| Formula | Space group | System | Functional | Bulk modulus [GPa] | measured |
|---|---|---|---|---|---|
| Be4CdSe2Te3 | R3m | - | PET-OMat-S (machine-learned potential) | 54 | - |
| ScBiSe3 | P-1 | - | SevenNet-l3i5 (machine-learned potential) | 25 | - |
| Sr2CdO2I2 | C2/m | - | LDA | 46 | - |
| La4AsTe3 | Cmmm | - | PET-MAD-S 1.6 (machine-learned potential) | 58 | - |
| PbO | Fm-3m | - | LDA | 108 | PbO (massicot, Pbcm): bulk modulus = 22.7 GPa (single crystal, isothermal, single-crystal XRD compression) |
| Ca2SiO4 | I4/mmm | at 16 GPa | rigid-ion Morse (force field) | 255 | Ca2SiO4 (P21/c) at ambient pressure: bulk modulus = 103 GPa (powder) |
| V6SnSb | Pm-3 | - | PBEsol | 184 | - |
| Ta2NbS4 | Pm | - | PET-MAD-S 1.6 (machine-learned potential) | 92 | - |